wurtzite InP by GGA-PBEsol (remark: without LO-TO splitting) -> top zone-centre optical mode 329 cm^-1 [lab value: InP (F-43m): highest zone-centre phonon 304 cm⁻¹ (at room temperature, by Raman scattering, on a single crystal)]
IrNdGe$_3$ (I4mm) by PET-OMat-S (machine-learned potential) (remark: without LO-TO splitting) -> top zone-centre optical mode 254 cm^-1
Si$_3$Ge$_5$ (Pmm2), biaxially strained by -0.75% in the (100) plane by r2SCAN meta-GGA (remark: without LO-TO splitting) -> top zone-centre optical mode 479 cm^-1
Zn$_2$Cd$_2$TeSe$_3$ (Fmm2) by GGA-PBE (remark: without LO-TO splitting) -> top zone-centre optical mode 189 cm^-1
niningerite (MgS), [001], [110] shear strain component = +1.8% by r2SCAN meta-GGA (remark: without LO-TO splitting) -> top zone-centre optical mode 237 cm^-1 [lab value: unstrained MgS (Fm-3m): highest zone-centre phonon 240 cm⁻¹ (infrared spectroscopy)]
Ga5Te3S2 (I4/mmm) by PET-OMAD-S (machine-learned potential) (remark: without LO-TO splitting) -> top zone-centre optical mode 245 cm^-1
Zn$_3$MgS$_4$ (P3m1) by GGA-PBE (remark: doubtful; without LO-TO splitting) -> top zone-centre optical mode 380 cm^-1
AlGaMgSe$_4$ (I-4) by r2SCAN meta-GGA (remark: without LO-TO splitting) -> top zone-centre optical mode 364 cm^-1
WMoSe4 (Pmmn), -0.5% uniaxial strain along [010] by PBE+D3(BJ) (remark: without LO-TO splitting) -> top zone-centre optical mode 339 cm^-1
Zn$_2$SeTe (Pm) by PET-OMat-S+D3(BJ) (machine-learned potential) (remark: without LO-TO splitting) -> top zone-centre optical mode 218 cm^-1
Cu2GaAlO4 (P-3m1) by GGA-PBEsol (remark: without LO-TO splitting) -> top zone-centre optical mode 774 cm^-1
SiSn (Fmmm) by PET-OMat-S (machine-learned potential) (remark: without LO-TO splitting) -> top zone-centre optical mode 404 cm^-1
CdMgF$_4$ (Cmmm) by SevenNet-l3i5 (machine-learned potential) (remark: without LO-TO splitting) -> top zone-centre optical mode 472 cm^-1
Mo$_3$ZrSi$_4$ (Pmm2) by PET-OMat-S (machine-learned potential) (remark: doubtful: it relaxed to a cell whose proportions differ from the given one's by over 8%; without LO-TO splitting) -> top zone-centre optical mode 422 cm^-1
SnSi$_3$ (Fmm2), +1.5% biaxial strain parallel to (010), zero out-of-plane strain by GGA-PBE (remark: without LO-TO splitting) -> top zone-centre optical mode 449 cm^-1
Bi$_2$Te$_3$, freestanding sheet, under an in-plane biaxial strain of +0.75% by r2SCAN meta-GGA (remark: without LO-TO splitting) -> top zone-centre optical mode 144 cm^-1
GaInN$_2$ (P3m1) by PBE+D3(BJ) (remark: without LO-TO splitting) -> top zone-centre optical mode 643 cm^-1
GeSi5 (I-4m2) by GGA-PBEsol (remark: without LO-TO splitting) -> top zone-centre optical mode 495 cm^-1
FeAl (Pm-3m), +2% uniaxial strain along [001] by EAM (force field) (remark: without LO-TO splitting) -> top zone-centre optical mode 264 cm^-1
B2 RuTi, under uniaxial strain of +3% in the [001] direction, other dimensions fixed by GGA-PBEsol (remark: without LO-TO splitting) -> top zone-centre optical mode 214 cm^-1
GaIn$_2$As$_3$ (I-4m2) by GGA-PBEsol (remark: without LO-TO splitting) -> top zone-centre optical mode 240 cm^-1
Sn$_2$GeSi (P-4m2), pressurized to 1.5 GPa by DFT-LDA (remark: without LO-TO splitting) -> top zone-centre optical mode 358 cm^-1
CdMg3O4 (P-4m2) by MACE-MPA-0 (machine-learned potential) (remark: without LO-TO splitting) -> top zone-centre optical mode 579 cm^-1
HgMgS$_2$ (R3m), under uniaxial strain of -2.4% in the [11-20] direction, other dimensions fixed by PET-MAD-S 1.6 (machine-learned potential) (remark: without LO-TO splitting) -> top zone-centre optical mode 344 cm^-1